First-principles data

compound, space group, method, remark, result, measured
trigonal As2CaCu2Mg, #164, r2SCAN, -, formation energy -0.68 eV/atom, -
tetragonal As3LaNaNi3O, #129, r2SCAN, -, density 6.37 g/cm³; energy above competing phases 2 meV/atom; cohesive energy 4.51 eV/atom; states at Fermi level 0.50 per eV per atom, -
cubic Br2Hg3Te2, #199, r2SCAN+rVV10, -, change of the mean refractive index with pressure 78.39 10⁻³ per GPa; largest acousto-optic figure of merit for longitudinal sound 638.7 10⁻¹⁵ s³/kg; largest Brillouin figure n⁷p²/ρv 3303.3 10⁻⁹ m² s/kg, -
Li3MoF6, R3, "a learned potential, quasi-harmonic to first order, on a structure that the potential relaxed and DFT didn't", -, mean linear thermal expansion at 300 K by a learned potential 29.7 10⁻⁶/K; mean Grüneisen parameter at 300 K by a learned potential 1.55; thermal pressure coefficient at 300 K by a learned potential 5.07 MPa/K; thermal expansion along a at 300 K by a learned potential 28.0 10⁻⁶/K; thermal expansion along b at 300 K by a learned potential 28.0 10⁻⁶/K; thermal expansion along c at 300 K by a learned potential 33.2 10⁻⁶/K, -
rhombohedral Cl3GeTl, #161, r2SCAN+rVV10, -, magnetic moment 0.00 μB/atom, -
tetragonal LaLi2O7Ta2, #139, r2SCAN, -, density 7.24 g/cm³; energy above competing phases 53 meV/atom; cohesive energy 6.62 eV/atom; states at Fermi level 0.11 per eV per atom, -
orthorhombic GaGe2PtSr2, #69, r2SCAN+rVV10, -, density 6.67 g/cm³; energy above competing phases 23 meV/atom; cohesive energy 4.32 eV/atom; states at Fermi level 0.45 per eV per atom, -
monoclinic O8P2SrTi, #15, "r2SCAN with independent particles and HSE06's gap, at 589 nm", -, "birefringence at 589 nm, if that lies below the direct gap 0.079; refractive index at 589 nm, if that lies below the direct gap 1.82", -
tetragonal Br4Cs3IMg, #140, r2SCAN, -, magnetic moment 0.00 μB/atom, -
tetragonal HfMgN2, #141, r2SCAN+rVV10, -, density-of-states mass of the electrons 0.37 mₑ; electron mass in the lightest direction 0.20 mₑ; electron mass in the heaviest direction 1.36 mₑ; electrons' distance to the next band at their edge 2.43 eV; density-of-states mass of the holes 1.35 mₑ; hole mass in the lightest direction 0.59 mₑ, -
hexagonal Hg3Pd2PtRa3, #189, r2SCAN, -, theoretical band gap 0.00 eV, -
orthorhombic K2OSiTe2, #36, r2SCAN, -, theoretical least direct gap 2.24 eV, -
LuO3Pr perovskite, -, r2SCAN, without LO-TO splitting, highest zone-center phonon 639 cm-1, -
monoclinic HfS6Ti2, #12, r2SCAN+D4, -, magnetic moment 0.00 μB/atom, -
orthorhombic B4MgTc, #55, r2SCAN, the magnetic order is undecided, largest atomic moment 0.15 μB; magnetisation 0.04 T; size of the spin polarisation at Fermi level 11 %; lead of parallel spins over the best other order 1 meV per magnetic atom, -
tetragonal CuH4MoNS4, #82, r2SCAN+rVV10, -, magnetic moment 0.00 μB/atom, -
Y-123 (Ba2Cu3O7Y), -, PBEsol, -, theoretical band gap 0.00 eV, -
orthorhombic ordered Ga0.5Al0.5F3, #74, r2SCAN+rVV10, -, theoretical least direct gap 7.65 eV, -
rhombohedral BrCa2Zn2, #166, r2SCAN+rVV10, -, density 3.85 g/cm³; cohesive energy 2.73 eV/atom; states at Fermi level 0.433 per eV per atom, -
hexagonal Ba4O12SnTi3, #186, r2SCAN+rVV10, -, magnetic moment 0.00 μB/atom, -
tetragonal BaLi2Se4Sn, #121, G0W0@r2SCAN, -, least direct gap by G0W0 from r2SCAN 3.30 eV; excess of the least direct gap over the band gap by G0W0 from r2SCAN 0.00 eV, band gap = 2.18 eV (powder)
tetragonal Ac2F4S2Sr, #139, HSE06, -, theoretical band gap 3.13 eV, -
hexagonal Be2Pd3Sr, #191, PBEsol, -, formation energy -0.61 eV/atom, -
trigonal In2Sb, #164, PBEsol, -, magnetic moment 0.00 μB/atom, -